{"compound": "orthorhombic intermetallic Mg5Sc3", "space_group": "Cmmm", "method": "DFT (PBEsol)", "computed band gap [eV]": 0.0}
{"compound": "inverse perovskite Ti3InN", "system": "-0.8% uniaxial strain parallel to [001]", "method": "hybrid DFT (HSE06)", "cell volume per atom [Å³ per atom]": 15}
{"compound": "tetragonal intermetallic Mn4PdAl5", "space_group": "P4/mmm", "method": "PET-OMat-S (machine-learned potential)", "Hill-averaged shear modulus G_H [GPa]": 77.59, "Young's modulus (Voigt–Reuss–Hill average) [GPa]": 197.5, "stiffness matrix element C11 [GPa]": 292.5, "stiffness matrix element C12 [GPa]": 54.24, "stiffness matrix element C13 [GPa]": 112.2, "stiffness matrix element C33 [GPa]": 174.3}
{"compound": "monoclinic In2B4PSb5", "space_group": "Cm", "method": "PET-OMat-S (machine-learned potential)", "cell volume per atom [Å³ per atom]": 22}
{"compound": "Sn2GeTe3", "space_group": "C2/c", "method": "hybrid DFT (HSE06)", "computed band gap [eV]": 0.2}
{"compound": "monoclinic Au2Al2S3Te", "space_group": "C2", "method": "hybrid DFT (HSE06)", "E_form [eV atom⁻¹]": -0.6}
{"compound": "CsRb2Ag3As2", "space_group": "R-3m", "system": "-3% biaxial strain in the (0001) plane", "method": "hybrid DFT (HSE06)", "cell volume per atom [Å³ per atom]": 31}
{"compound": "rhombohedral dysprosium silver selenide (DyAgSe2)", "space_group": "R-3m", "method": "hybrid DFT (HSE06)", "magnetic moment [μB/atom]": 1.2}
{"compound": "rhombohedral In6GaAs6Sb", "space_group": "R3m", "system": "(0001) biaxial strain, ε = +1.2%", "method": "DFT (PBEsol)", "cell volume per atom [Å³ per atom]": 29}
{"compound": "VTi5Al2", "space_group": "R-3m", "method": "BEEF-vdW", "N(E) within ~0.2 eV of E_F [states/eV per atom]": 1.137, "spin polarization near the Fermi level [%]": -21.87, "max. atomic spin moment m_s [Bohr magnetons]": 1.066}
{"compound": "rhombohedral intermetallic PtCu5Al", "space_group": "R3m", "method": "hybrid DFT (HSE06)", "cell volume per atom [Å³ per atom]": 13}
{"compound": "rhombohedral tantalum tungsten boride (Ta2WB6)", "space_group": "R-3m", "system": "-1% uniaxial strain parallel to [11-20]", "method": "DFT (r2SCAN)", "N(E) within ~0.2 eV of E_F [states/eV per atom]": 0.337, "E_strained − E_unstrained [meV per atom]": 1.525, "uniaxial stress (tension positive) [GPa]": -5.233}
{"compound": "orthorhombic C2Cl4N3P", "space_group": "Cmcm", "method": "HSE06+D3", "computed lowest direct bandgap [eV]": 4.969, "hole effective mass (harmonic mean over directions) [m_0]": 1.836}
{"compound": "FeCo4Pd", "space_group": "P3m1", "method": "SCAN+rVV10", "magnetic moment [μB/atom]": 1.7}
{"compound": "GeO2", "space_group": "P63/mmc", "method": "DFT (r2SCAN)", "cell volume per atom [Å³ per atom]": 21, "experiment": "GeO2 (P42/mnm): volume 9.21 Å³/atom (diffraction)"}
{"compound": "monoclinic hafnium zirconium nitride (HfZr3N4)", "space_group": "C2/m", "system": "+1.5% uniaxial strain parallel to [100]", "method": "DFT (r2SCAN)", "N(E) within ~0.2 eV of E_F [states/eV per atom]": 0.307, "E_strained − E_unstrained [meV per atom]": 2.807, "uniaxial stress (tension positive) [GPa]": 5.106}
{"compound": "Hf8Si", "space_group": "I4/mmm", "method": "MACE-MPA-0 (machine-learned potential)", "Hill-averaged shear modulus G_H [GPa]": 36.72, "Young's modulus (Voigt–Reuss–Hill average) [GPa]": 100.1, "stiffness matrix element C11 [GPa]": 167.6, "stiffness matrix element C12 [GPa]": 87.38, "stiffness matrix element C13 [GPa]": 109.8, "stiffness matrix element C33 [GPa]": 144.8}
{"compound": "triclinic C12H16Cl2AuN4O2", "space_group": "P-1", "system": "pressurized to 8 GPa", "method": "r2SCAN+D4", "cell volume per atom [Å³ per atom]": 8}
{"compound": "tetragonal HgZn4SSe4", "space_group": "I-4m2", "method": "evGW0@r2SCAN", "computed band gap [eV]": 1.8}
{"compound": "trigonal tin silicide (SnSi3)", "space_group": "P3m1", "method": "MS-PBEl", "N(E) within ~0.4 eV of E_F [states/eV per atom]": 0.077}
{"compound": "monoclinic cobalt aluminum chloride (CoAlCl6)", "space_group": "C2/m", "method": "r2SCAN+rVV10", "unit cell dimension a [angstrom]": 11.60, "lattice parameter b [angstrom]": 10.07, "c-axis length [angstrom]": 5.817, "density [g/cm^3]": 2.964, "average nearest-neighbor distance [angstrom]": 2.262, "β (conventional cell) [deg]": 100.1}
{"compound": "orthorhombic germanium(II) sulfide", "space_group": "Pmma", "method": "r2SCAN+D3(BJ)", "unit cell dimension a [angstrom]": 4.137, "lattice parameter b [angstrom]": 3.409, "c-axis length [angstrom]": 7.429, "density [g/cm^3]": 3.319, "average nearest-neighbor distance [angstrom]": 2.234, "experiment": "GeS (amorphous): density 3.31 g/cm³ (red-brown form, specific gravity)"}
{"compound": "tetragonal intermetallic PtCu3", "space_group": "P4/nmm", "system": "(001) biaxial strain, ε = -1.2%", "method": "DFT (PBEsol)", "cell volume per atom [Å³ per atom]": 12}
{"compound": "PNO", "space_group": "I212121", "method": "DFT (PBEsol)", "hole effective mass (harmonic mean over directions) [m_0]": 2.072, "Hill-averaged shear modulus G_H [GPa]": 52.72, "Young's modulus (Voigt–Reuss–Hill average) [GPa]": 116.7, "Poisson's ratio ν_H in the Hill approximation": 0.107, "longitudinal sound speed in the polycrystalline material [km s⁻¹]": 6.682}
{"compound": "monoclinic strontium magnesium oxide (SrMgO4)", "space_group": "C2", "system": "(100) biaxial strain, ε = +1%", "method": "AM05", "computed lowest direct bandgap [eV]": 3.323}
{"compound": "monoclinic manganese iron lead fluoride (Mn3FePb2F12)", "space_group": "C2", "method": "DFT (PBEsol)", "E_form [eV atom⁻¹]": -2.2}
{"compound": "monoclinic magnesium cadmium tin oxide (Mg2CdSn3O6)", "space_group": "Cm", "method": "r2SCAN+D3(BJ)", "hole effective mass (harmonic mean over directions) [m_0]": 0.824}
{"compound": "tetragonal intermetallic Ba6MgHg", "space_group": "I4/mmm", "method": "HSE03", "cell volume per atom [Å³ per atom]": 53}
{"compound": "tetragonal samarium orthoarsenate", "space_group": "I41/a", "method": "DFT (PBEsol)", "density [g/cm^3]": 6.586, "average nearest-neighbor distance [angstrom]": 1.825, "unit cell dimension a [angstrom]": 5.081, "c-axis length [angstrom]": 11.30, "⟨d_NN⟩ (Sm site, 8-fold coordination) [angstrom]": 2.412}
{"compound": "rhombohedral barium nickel oxide (Ba6Ni5O15)", "space_group": "R32", "system": "pressurized to 6 GPa", "method": "PBEsol+DMFT", "largest long-lived d-shell local moment in the paramagnetic state [Bohr magnetons]": 1.919, "maximum instantaneous local moment of a d shell [Bohr magnetons]": 1.948}
{"compound": "monoclinic titanium manganese sulfide (TiMn2S6)", "space_group": "C2/m", "system": "pressurized to 4 GPa", "method": "rev-vdW-DF2", "distance from Ti to its farthest first-shell neighbor [angstrom]": 2.388, "(V − V_0)/V_0 [%]": -8.587}
{"compound": "tetragonal intermetallic TiRh", "space_group": "P4/mmm", "system": "(001) biaxial strain, ε = -2%", "method": "CHGNet 0.3.0 (machine-learned potential)", "E_strained − E_unstrained [meV per atom]": 2.665, "⟨σ_∥⟩ (tension positive) [GPa]": -1.475}